Calculated properties

ZnHg3S4 (Cm) / Stillinger-Weber (force field) / GH 22.28 GPa / Young's modulus (Voigt–Reuss–Hill average) 60.31 GPa
GeZrO3 (Pm-3m) / SevenNet-l3i5 (machine-learned potential) / GH 54.21 GPa / Young's modulus (Voigt–Reuss–Hill average) 145.4 GPa / elastic modulus C11 301.1 GPa / elastic modulus C12 78.40 GPa / elastic modulus C44 31.95 GPa / Poisson's ratio from the Hill-averaged bulk and shear moduli 0.341
w-BN (P63mc) / rev-vdW-DF2 / GH 385.7 GPa / Young's modulus (Voigt–Reuss–Hill average) 863.6 GPa / total energy with respect to the P63/mmc structure 11.61 meV per atom [experimental value: BN (cubic, F-43m): shear modulus = 405 GPa (polycrystal, 298 K); BN (α, P63/mmc): Young's modulus = 33.73 GPa (ceramic, 298 K, hot-pressed, perpendicular to pressing direction)]
HfNb3N4 (P-6m2) / PET-OMAD-S (machine-learned potential) / GH 152.1 GPa / Young's modulus (Voigt–Reuss–Hill average) 385.8 GPa / elastic modulus C11 477.7 GPa / elastic modulus C12 177.1 GPa / elastic modulus C13 176.8 GPa / elastic modulus C33 484.9 GPa
ScInO3 (R3c) / SevenNet-l3i5 (machine-learned potential) / GH 64.54 GPa / Young's modulus (Voigt–Reuss–Hill average) 170.7 GPa / elastic modulus C11 265.9 GPa / elastic modulus C12 137.3 GPa / elastic modulus C13 110.4 GPa / elastic modulus C33 211.1 GPa
tantalum (Im-3m) / PET-OMAD-S (machine-learned potential) / GH 25.75 GPa / Young's modulus (Voigt–Reuss–Hill average) 73.69 GPa / elastic modulus C11 205.3 GPa / elastic modulus C12 163.4 GPa / elastic modulus C44 29.54 GPa [experimental value: shear modulus = 69 GPa (0 K), Young's modulus = 186 GPa (wire), C11 = 260.2 GPa (bcc, 298 K), C12 = 157 GPa (cubic, single crystal, 298 K, adiabatic), C44 = 81.8 GPa (bcc, single crystal, 300 K, adiabatic)]
InGa2As2Sb (P3m1) / MACE-MPA-0 (machine-learned potential) / GH 24.22 GPa / Young's modulus (Voigt–Reuss–Hill average) 62.71 GPa / elastic modulus C11 88.56 GPa / elastic modulus C12 33.99 GPa / elastic modulus C13 28.47 GPa / elastic modulus C33 98.65 GPa
CoCu2Al6 (P-3m1) / PET-OMat-S (machine-learned potential) / GH 39.82 GPa / Young's modulus (Voigt–Reuss–Hill average) 105.2 GPa / elastic modulus C11 150.6 GPa / elastic modulus C12 73.72 GPa / elastic modulus C13 69.35 GPa / elastic modulus C33 154.4 GPa
Na4RuO4 (I4/m) / MACE-MPA-0 (machine-learned potential) / GH 25.01 GPa / Young's modulus (Voigt–Reuss–Hill average) 62.57 GPa / elastic modulus C11 62.74 GPa / elastic modulus C12 22.72 GPa / elastic modulus C13 29.66 GPa / elastic modulus C33 98.52 GPa
Cd2HgZnS4 (P3m1), P3m1 ordered phase, 30% dissimilar pairs / Stillinger-Weber (force field) / GH 35.31 GPa / Young's modulus (Voigt–Reuss–Hill average) 91.19 GPa / elastic modulus C11 124.5 GPa / elastic modulus C12 48.63 GPa / elastic modulus C13 45.43 GPa / elastic modulus C33 127.6 GPa
AlBNP (P3m1) / PET-OMat-S (machine-learned potential) / GH 102.6 GPa / Young's modulus (Voigt–Reuss–Hill average) 252.1 GPa / elastic modulus C11 333.6 GPa / elastic modulus C12 71.11 GPa / elastic modulus C13 50.02 GPa / elastic modulus C33 383.1 GPa
rutile SnO2 (P42/mnm) / r2SCAN+D3(BJ)-ATM / GH 98.60 GPa / Young's modulus (Voigt–Reuss–Hill average) 255.9 GPa / elastic modulus C11 257.4 GPa / elastic modulus C12 179.8 GPa / elastic modulus C13 154.7 GPa [experimental value: shear modulus = 101.7 GPa, Young's modulus = 263 GPa (298 K), C11 = 261.7 GPa (cassiterite (rutile structure), 298 K), C12 = 177.2 GPa (cassiterite (rutile structure), 298 K), C13 = 156 GPa (single crystal, ultrasonic pulse superposition)]
BaSrMg4As4 (P-3m1) / PET-MAD-S 1.6 (machine-learned potential) / GH 36.43 GPa / Young's modulus (Voigt–Reuss–Hill average) 86.67 GPa / elastic modulus C11 94.05 GPa / elastic modulus C12 23.62 GPa / elastic modulus C13 23.65 GPa / elastic modulus C33 88.95 GPa
SiGe (P-3m1) / GGA-PBE / GH 53.91 GPa / Young's modulus (Voigt–Reuss–Hill average) 130.1 GPa / elastic modulus C11 154.5 GPa / elastic modulus C12 40.34 GPa / elastic modulus C13 25.03 GPa / elastic modulus C33 175.1 GPa
Ga2Al2GeO8 (C2/m) / MACE-MPA-0+D3(BJ) (machine-learned potential) / GH 87.10 GPa / Young's modulus (Voigt–Reuss–Hill average) 220.0 GPa
GaYO3 (P3m1) / GGA-PBEsol / GH 43.34 GPa / Young's modulus (Voigt–Reuss–Hill average) 113.3 GPa / elastic modulus C11 248.9 GPa / elastic modulus C12 123.2 GPa / elastic modulus C13 66.31 GPa
Tl3AsO3 (R3m) / SevenNet-l3i5 (machine-learned potential) (remark: doubtful: the cell is unstable against strain in DFT) / GH 3.73 GPa / Young's modulus (Voigt–Reuss–Hill average) 10.28 GPa / elastic modulus C11 24.10 GPa / elastic modulus C12 16.71 GPa / elastic modulus C13 8.02 GPa / elastic modulus C33 17.45 GPa
MgO (Fm-3m) / LDA / GH 135.7 GPa / Young's modulus (Voigt–Reuss–Hill average) 322.6 GPa / elastic modulus C11 325.1 GPa / elastic modulus C12 96.24 GPa / elastic modulus C44 152.1 GPa [experimental value: shear modulus = 129 GPa (isotropic-solid value), Young's modulus = 310 GPa (at room temperature, on a single crystal), C11 = 299 GPa (rock salt, single crystal, 300 K, rectangular parallelepiped resonance), C12 = 95.36 GPa, C44 = 156.13 GPa (single crystal, 298 K)]
In2Al2P3As (Pm) / MACE-MPA-0 (machine-learned potential) / GH 33.33 GPa / Young's modulus (Voigt–Reuss–Hill average) 87.51 GPa / Poisson's ratio from the Hill-averaged bulk and shear moduli 0.313 / empirically estimated Vickers hardness 5.034 GPa / longitudinal wave speed cL in a polycrystal 5.610 km s⁻¹ / polycrystalline transverse sound velocity 2.929 km s⁻¹
Hg5S2Se2Te (I-4m2) / Stillinger-Weber (force field) / GH 18.29 GPa / Young's modulus (Voigt–Reuss–Hill average) 49.31 GPa / elastic modulus C11 76.93 GPa / elastic modulus C12 37.38 GPa / elastic modulus C13 46.04 GPa / elastic modulus C33 74.35 GPa
Au3In2Sn (C2/m) / PET-OMat-S (machine-learned potential) / GH 8.78 GPa / Young's modulus (Voigt–Reuss–Hill average) 24.75 GPa / Poisson's ratio from the Hill-averaged bulk and shear moduli 0.410 / longitudinal wave speed cL in a polycrystal 2.241 km s⁻¹ / polycrystalline transverse sound velocity 0.876 km s⁻¹ / elastic-constant Debye temperature TD 104.4 K
RbTlMg2F6 (P4/mmm) / PET-MAD-S 1.6 (machine-learned potential) / GH 46.46 GPa / Young's modulus (Voigt–Reuss–Hill average) 114.6 GPa / elastic modulus C11 128.3 GPa / elastic modulus C12 43.13 GPa / elastic modulus C13 43.33 GPa / elastic modulus C33 128.6 GPa
Rb2CaZnF6 (P4/mmm) / PET-MAD-S 1.6+D3(BJ) (machine-learned potential) / GH 32.43 GPa / Young's modulus (Voigt–Reuss–Hill average) 83.39 GPa / elastic modulus C11 123.5 GPa / elastic modulus C12 31.21 GPa / elastic modulus C13 35.50 GPa / elastic modulus C33 132.2 GPa
Ni2InAl (P4/mmm) / MACE-MPA-0 (machine-learned potential) / GH 47.25 GPa / Young's modulus (Voigt–Reuss–Hill average) 127.9 GPa / elastic modulus C11 233.8 GPa / elastic modulus C12 66.61 GPa / elastic modulus C13 134.7 GPa / elastic modulus C33 165.9 GPa
Al2PAs (Pmn21) / r²SCAN / GH 48.66 GPa / Young's modulus (Voigt–Reuss–Hill average) 122.3 GPa / Poisson's ratio from the Hill-averaged bulk and shear moduli 0.256 / empirically estimated Vickers hardness 7.348 GPa / longitudinal wave speed cL in a polycrystal 6.957 km s⁻¹
ThNi2 (Fd-3m), cell parameters taken from ThIr2 / SevenNet-0 (machine-learned potential) / GH 4.31 GPa / Young's modulus (Voigt–Reuss–Hill average) 12.59 GPa / elastic modulus C11 64.07 GPa / elastic modulus C12 49.96 GPa / elastic modulus C44 3.06 GPa / Poisson's ratio from the Hill-averaged bulk and shear moduli 0.462
CdNi2Si (P63/mmc) / SevenNet-l3i5 (machine-learned potential) / GH 49.07 GPa / Young's modulus (Voigt–Reuss–Hill average) 128.7 GPa / elastic modulus C11 203.3 GPa / elastic modulus C12 97.27 GPa / elastic modulus C13 84.38 GPa / elastic modulus C33 125.4 GPa
cuprite cuprous oxide / LDA / GH 3.55 GPa / Young's modulus (Voigt–Reuss–Hill average) 10.55 GPa / elastic modulus C11 160.7 GPa / elastic modulus C12 144.3 GPa / elastic modulus C44 1.86 GPa [experimental value: shear modulus = 10.35 GPa (cuprite), Young's modulus = 30.12 GPa, C11 = 126.1 GPa (cuprite, 293 K), C12 = 105 GPa, C44 = 12.1 GPa (pulse-echo)]
MgCdSe2 (I-42d) / GGA-PBEsol / GH 15.02 GPa / Young's modulus (Voigt–Reuss–Hill average) 40.95 GPa / elastic modulus C11 60.71 GPa / elastic modulus C12 43.96 GPa / elastic modulus C13 44.20 GPa
PbAs2O6 (P-31m), cell parameters taken from HgAs2O6 / vdW-DF / GH 60.97 GPa / Young's modulus (Voigt–Reuss–Hill average) 160.0 GPa / elastic modulus C11 285.2 GPa / elastic modulus C12 126.4 GPa / elastic modulus C13 96.42 GPa
GaAl2P2As (Cm) / SevenNet-l3i5 (machine-learned potential) / GH 37.26 GPa / Young's modulus (Voigt–Reuss–Hill average) 96.06 GPa
Cs4HfSnCl12 (R-3m) / PET-OMat-S (machine-learned potential) / GH 4.17 GPa / Young's modulus (Voigt–Reuss–Hill average) 10.83 GPa / elastic modulus C11 14.99 GPa / elastic modulus C12 6.29 GPa / elastic modulus C13 5.76 GPa / elastic modulus C33 15.31 GPa